Simulation summary

Sc2TiO in Cmmm, on the lattice of Sc2ZrO by HISS => density of states within about 0.2 eV of the Fermi level 0.565 states/eV per atom, mean Fermi velocity 4.184 10⁵ m/s
MgBr2 in R-3m by PBEsol+D3(BJ) (remark: without LO-TO splitting) => top optical phonon 311 cm⁻¹
Ag4GaInZn2 in Cmmm, No. 65 by DFT (PBEsol) (remark: without LO-TO splitting) => top optical phonon 178 cm⁻¹
As2Ga5PSb2 in R3m, No. 160 by DFT (r2SCAN) (remark: without LO-TO splitting) => top optical phonon 349 cm⁻¹
NbSnS4 in P2/m by RPA@r2SCAN (remark: doubtful: the cell and its end members may not have kept one structure) => energy of mixing from SnS2 and NbS2 in the P-3m1 structure 85.11 meV/atom
SrLaGa2 in Amm2 by SCAN+rVV10 => density of states within about 0.2 eV of the Fermi level 0.868 states/eV per atom, mean Fermi velocity 2.528 10⁵ m/s
AsBr2CaClPb2 in P4/mmm, No. 123 by DFT (PBEsol) => density of states within about 0.2 eV of the Fermi level 0.145 states/eV per atom, shear modulus (Hill average) 16.29 GPa, Young's modulus (Hill average) 42.88 GPa, elastic constant C11 86.47 GPa, elastic constant C12 19.05 GPa, elastic constant C13 12.31 GPa
perovskite F3KZn, under biaxial strain of +3% in the (001) plane, other dimensions fixed by DFT (PBEsol) => theoretical smallest direct gap 5.040 eV
GaLaSe2 in R-3m, No. 166 by WC => mean electron mass 0.72 electron masses
AgNNi3 in Pm-3m, No. 221 by PET-OMat-S (machine-learned potential) => lowest optical phonon at the zone centre (negative if imaginary) 132.1 cm⁻¹
WRu2Ni in I4/mmm, on the lattice of WCo2Ni by DFT (PBEsol) => density of states within about 0.2 eV of the Fermi level 0.851 states/eV per atom, mean Fermi velocity 4.779 10⁵ m/s, largest spin moment on one atom 0.000 μB
SSeW in P3m1, No. 156 by r2SCAN+D3(BJ) (remark: without LO-TO splitting) => top optical phonon 432 cm⁻¹ [experimental value: SSeW (P3m1): highest zone-centre phonon = 422 cm⁻¹ (film, 1 layer, 10 K, Raman)]
NSeTa in R-3m, No. 166 by r2SCAN+D3(BJ) => energy of formation -1.2 eV per atom
As4CdMgSi2 in I-4, No. 82, +2.4% uniaxial deformation along [110] by DFT (PBEsol) (remark: without LO-TO splitting) => top optical phonon 386 cm⁻¹
Br6InNiV in P312, No. 149 by DFT (PBEsol) (remark: not the ground state) => net moment 0.4 μB per atom
Mg2SiO4 in P-3m1, -2.4% uniaxial strain along [1-100] by SevenNet-l3i5 (machine-learned potential) => energy relative to the unstrained cell 2.599 meV/atom, uniaxial stress, positive in tension -3.317 GPa
HRbSn in Ama2, No. 40, keeping the KSnH lattice by DFT (r2SCAN) (remark: without LO-TO splitting) => top optical phonon 1580 cm⁻¹
Be2SSe3Sn2 in P3m1, No. 156 by B3LYP => theoretical band gap 0.9 eV
AsIn3S4Zn in P1, No. 1 by DFT (r2SCAN) => hole mass (harmonic mean over directions) 0.453 m_e
Ag3RuSi4Yb2 in C222, No. 21 by optB88-vdW => density of states within about 0.4 eV of the Fermi level 0.465 states/eV per atom
As2S3 in Pnma, No. 62, keeping the Sb2S3 lattice by r2SCAN+D4 => theoretical smallest direct gap 0.841 eV [experimental value: unstrained As2S3 (phase not stated): smallest direct gap = 2.9 eV (single crystal, 10 K, strong direct-transition edge, optical absorption)]
AsBaO8PZr in Cm, No. 8, (001) biaxial strain, ε = -2.4% by DFT (PBEsol) => volume 15 Å³ per atom
CuSiSr2 in R3m, No. 160 by HISS => volume 32 Å³ per atom
Ca3NbSn2O9 in P-3m1 by r2SCAN-L (remark: doubtful: a missing or small moment may come from starting with too little spin, or none) => theoretical band gap 0.0 eV
zinc-blende GaN in F-43m, No. 216, [110], [001] shear strain component = +1.5% by DD-r2SCANH+SOC => theoretical smallest direct gap 3.416 eV [experimental value: unstrained GaN (zincblende, F-43m): band gap = 3.3 eV (0 K)]
GaO4V in I-4, No. 82 by GAM => lowest optical phonon at the zone centre (negative if imaginary) 78.01 cm⁻¹
NbMoNi4Si6 in Pm by MACE-MPA-0 (machine-learned potential) (remark: doubtful: it relaxed to a cell whose proportions differ from the given one's by over 8%) => energy of formation -0.3 eV per atom
In2Al5As4P3 in R3m, +0.5% biaxial strain in the (0001) plane by PET-OMAD-S (machine-learned potential) => energy relative to the unstrained cell 0.537 meV/atom, mean in-plane stress, positive in tension 0.726 GPa
B2Cu2STe3 in C2, No. 5 by DFT (PBEsol) => mean electron mass 0.39 electron masses
CsRbLiSb in P21/m by AM05 => theoretical band gap 0.9 eV
Zn3Al in Pm-3m by LDA+SOC => density of states within about 0.4 eV of the Fermi level 0.276 states/eV per atom
Ca2InMoN in P4/mmm, No. 123 by mBEEF (remark: doubtful: the cell isn't fully relaxed) => volume 21 Å³ per atom